* hexagonal Co2Pt2PbGe (space group #187): DFT-PBEsol V/N 15.3 A^3/atom
* MoCo (space group P-6m2): DFT-PBE net magnetization 0.32 μB per atom
* trigonal PbSiGe2 (space group #156), biaxial ε∥ = +2%, (0001) plane: DFT-PBEsol a-axis length 4.224 angstrom, c 13.81 angstrom, density 5.924 g cm⁻³, average nearest-neighbour interatomic distance 2.516 angstrom, d_min(Si–first shell) 2.403 angstrom, maximum first-shell bond length around silicon 2.684 angstrom
* cubic tantalum(IV) carbide (TaC) (space group #216): PET-OMat-S (machine-learned potential) B0 220 GPa [expt.: TaC (rock salt, Fm-3m): bulk modulus 283 GPa (single crystal, from measured single-crystal elastic constants)]
* rhombohedral Ru4Ge3C (space group #146), under uniaxial strain of +1% in the [0001] direction: DFT-PBE average lateral strain -0.219 %
* rhombohedral Zr4WC5 (space group #166), under uniaxial strain of -1.2% in the [0001] direction: DFT-PBEsol V/N 12.1 A^3/atom
* trigonal Ge2SbGaTe5 (space group #156), biaxial ε∥ = +2%, (0001) plane: rev-vdW-DF2 a-axis length 4.278 angstrom, c 16.37 angstrom, density 6.239 g cm⁻³, average nearest-neighbour interatomic distance 2.949 angstrom, d_min(Sb–first shell) 3.018 angstrom, maximum first-shell bond length around antimony 3.206 angstrom
* PbZr3O4F6 (space group Fm-3m): DFT-r2SCAN lowest q = 0 optical phonon frequency ν_opt (minus sign if imaginary) 55.70 cm⁻¹
* rhombohedral tetraaluminium tricarbide, +3% equibiaxial strain in (0001), other strain components zero: DFT-r2SCAN harmonic mean of the directional hole effective masses 0.706 m₀, ΔE vs. the undeformed cell 27.20 meV atom⁻¹, direction-averaged in-plane stress σip (positive for tension) 12.12 GPa
* Mo3Nb2VS12, 2D sheet, biaxial strain ε∥ = -3%: DFT-PBE work function Φ 5.94 eV
* hexagonal Ta3AlC2 (space group #194): rSCAN (remark: doubtful: it includes the strain energy of another functional's geometry) formation energy -0.69 eV per atom
* trigonal PtCoNi2Si2 (space group #156): DFT-PBE electronic density of states near the Fermi level (within about 0.2 eV) 0.562 states/eV per atom
* trigonal C5Si (space group #156), biaxial ε∥ = -0.75%, (0001) plane: DFT-PBE effective mass of electrons 0.42 m₀
* heazlewoodite (trinickel disulphide): WC electronic density of states near the Fermi level (within about 0.2 eV) 0.382 states/eV per atom
* monoclinic Ti4Nb4C5 (space group #8), biaxial ε∥ = +2.4%, (001) plane: DFT-PBEsol electronic density of states near the Fermi level (within about 0.4 eV) 0.483 states/eV per atom, ΔE vs. the undeformed cell 15.77 meV atom⁻¹, direction-averaged in-plane stress σip (positive for tension) 8.258 GPa
* monoclinic Si2GeN4 (space group #11), [010] axis strained by +2%, remaining dimensions unchanged: DFT-PBEsol (remark: without LO-TO splitting) maximum zone-center phonon frequency (no LO-TO splitting) 989 cm⁻¹
* AuAg7InSn (space group Pm), +1.6% uniaxial strain along [001]: SevenNet-0 (machine-learned potential) V/N 19.5 A^3/atom
* tetragonal Zn5S2SeTe2 (space group #119): DFT-PBE a-axis length 4.116 angstrom, c 28.78 angstrom, density 4.939 g cm⁻³, average nearest-neighbour interatomic distance 2.485 angstrom
* PdNb2Se6, sheet, on the lattice of PdNb2S6: DFT-PBEsol work function Φ 5.05 eV
* FeCo2F9 (space group P1): PBE+U V/N 13.2 A^3/atom
* KYVO4 (space group Pbcm): DFT-r2SCAN largest on-site spin moment 0.950 μB
* VZrSe4, 2D sheet, biaxial strain ε∥ = +2.4%: DFT (LDA) electronic density of states near the Fermi level (within about 0.2 eV) 0.662 states/eV per atom, spin polarization near the Fermi level 86.20 %, largest on-site spin moment 1.072 μB
* monoclinic W3TaSi8 (space group #10): RPBE (remark: doubtful: it includes the strain energy of another functional's geometry) formation energy -0.32 eV per atom
* monoclinic MoW3S6Se2 (space group #8), under uniaxial strain of +0.8% in the [001] direction: DFT-r2SCAN calculated bandgap energy 0.90 eV
* Hg2Cd2SeTe3 (space group Pmmm): r2SCAN+rVV10 calculated bandgap energy 0.00 eV
* LiCuCl2 (space group P4/mmm): rSCAN effective mass of electrons 0.32 m₀
* MgPbO2 (space group P4/nmm), -1.6% uniaxial strain along [001]: PET-OMAD-S (machine-learned potential) V/N 17.5 A^3/atom
* rhombohedral Al3GaO6 (space group #146): DFT-PBEsol lowest q = 0 optical phonon frequency ν_opt (minus sign if imaginary) 213.6 cm⁻¹, relative permittivity εr (electronic contribution, averaged over directions) 3.519, n_avg (long-wavelength limit, mean over directions) 1.876, signed birefringence (nε − nω) -0.017
* tetragonal cupric selenide (CuSe) (space group #131): DFT (LDA) V/N 20.1 A^3/atom [expt.: CuSe (P63/mmc): volume 19.31 Å³/atom (diffraction)]
* cubic HgAg3 (space group #221): CHGNet 0.3.0 (machine-learned potential) (remark: without LO-TO splitting) maximum zone-center phonon frequency (no LO-TO splitting) 84 cm⁻¹
* hexagonal TiMoS2Te2 (space group #187), biaxial ε∥ = +0.75%, (0001) plane: r2SCAN+rVV10 electronic density of states near the Fermi level (within about 0.2 eV) 0.593 states/eV per atom, spin polarization near the Fermi level 44.07 %, largest on-site spin moment 0.227 μB
* orthorhombic HfTi3N4 (space group #65): revTPSS calculated bandgap energy 0.00 eV